DFT results

Task: estimate the PBEsol0 result for KTaO3 (potassium metatantalate) (Pm-3m).
Answer: calculated smallest direct gap 4.869 eV
In the lab, KTaO3 (Pm-3m) shows a smallest direct gap of 4.15 eV (295 K, spectroscopic ellipsometry).

Q: What does HSE06 give for the manganese cobalt germanide Mn3Co4Ge (I4/mmm) ((100) biaxial strain, ε∥ = +1.6%, ε⊥ = 0)?
A: The density of states within about 0.2 eV of the Fermi level is 0.440 states/eV per atom, the spin polarisation near the Fermi level is -38.28 % and the largest spin moment on one atom is 3.935 μB.

Q: What does HSE06 give for ordered Hf0.5Zr0.5Au (P4mm) (remark: without LO-TO splitting)?
A: The highest zone-center phonon frequency is 203 cm⁻¹.

Task: estimate the PET-MAD-S 1.6 (machine-learned potential) result for the Sc-Ag-In compound ScAg2In4 (P4/mmm).
Answer: lowest optical phonon at the zone centre (negative if imaginary) 51.24 cm⁻¹

Q: What does HSE06+D3(BJ) give for NaNCO (Cmcm) (remark: without LO-TO splitting)?
A: The highest zone-center phonon frequency is 2276 cm⁻¹.

Task: estimate the HSE06 result for the Mn-Pb compound MnPb2 (I4/mcm) (shear strain of +4.5% between the [110] and [001] directions).
Answer: calculated band gap 0.0 eV

Task: estimate the r2SCAN result for Al6P2As3Sb (P-4m2) (remark: doubtful).
Answer: hole mass (harmonic mean over directions) 0.409 m_e

Task: estimate the PBEsol result for the Ba-Sc-Al compound BaScAl (I4/mmm) (remark: doubtful: the average over energy may be far from the value at the Fermi level itself, and can even change the other way).
Answer: density of states within about 0.2 eV of the Fermi level 0.770 states/eV per atom

Q: What does r2SCAN+rVV10 give for AlS (P63/mmc) (at 6 GPa)?
A: The volume is 19 Å³ per atom.

Task: estimate the WC result for CeAu2Al (Fm-3m) (on the lattice of CeAu2In) (remark: doubtful: the average over energy may be far from the value at the Fermi level itself, and can even change the other way).
Answer: density of states within about 0.2 eV of the Fermi level 1.494 states/eV per atom

Task: estimate the r2SCAN result for Au2HgGeS2Te2 (C2).
Answer: volume 29 Å³ per atom

Task: estimate the r2SCAN+D4 result for the indium aluminum selenide InAl2Se3 (C2/m) (remark: doubtful: it includes the strain energy of another functional's geometry).
Answer: formation energy -0.7 eV per atom

Q: What does r2SCAN give for KLiZnTe2 (P3m1)?
A: The volume is 29 Å³ per atom.

Task: estimate the HSEsol result for RuNiCuAl3 (Amm2).
Answer: calculated band gap 0.0 eV

Q: What does rVV10 give for SbO2At (Cmcm) ((001) biaxial strain, ε∥ = +2%, ε⊥ = 0) (remark: doubtful)?
A: The density of states within about 0.2 eV of the Fermi level is 0.578 states/eV per atom.

Q: What does r2SCAN give for the hafnium zirconium titanium silicide HfZrTi2Si2 (Cm)?
A: The density is 6.755 g/cm³, the mean distance to the nearest neighbour is 2.654 Å, the lattice constant a is 9.001 Å, the lattice constant b is 5.088 Å, the lattice constant c is 6.372 Å and the β of the conventional cell is 134.7 °.

Task: estimate the LDA result for Rb2PbCl6 (rubidium hexachloroplumbate(IV)) (Fm-3m).
Answer: formation energy -1.6 eV per atom
As measured, it has a formation enthalpy of -1293 kJ/mol (single crystal, 298 K).

Task: estimate the AM05 result for BaSrTa2N2O4 (I4mm) (remark: doubtful: it includes the strain energy of another functional's geometry).
Answer: energy of mixing from SrTaNO2 and BaTaNO2 in the P4mm structure 3.885 meV/atom

Q: What does HSE06 give for Ga2Al2BAs5 (R3m)?
A: The mean electron effective mass is 0.13 electron masses.

Q: What does HSE06 give for the magnesium lanthanum palladium silicide MgLaPd2Si (I-4m2) (same cell size and shape as MgLaPd2Ga)?
A: The density of states within about 0.2 eV of the Fermi level is 0.549 states/eV per atom.

Q: What does SOGGA give for CsHF (C2/m)?
A: The static dielectric constant is 7.

Task: estimate the r2SCAN result for Pb3Sn3S4Se2 (P3m1) (uniaxially strained by +1% along [0001]).
Answer: energy relative to the unstrained cell 0.384 meV/atom and uniaxial stress, positive in tension 0.420 GPa

Q: What does PBEsol give for the Ti-Ru-Cu compound Ti3RuCu4 (P4/mmm)?
A: The lowest optical phonon at the zone centre (negative if imaginary) is 92.68 cm⁻¹.

Task: estimate the mBEEF result for V3Al (Pm-3n).
Answer: density of states within about 0.2 eV of the Fermi level 1.127 states/eV per atom, spin polarisation near the Fermi level -30.18 % and largest spin moment on one atom 0.523 μB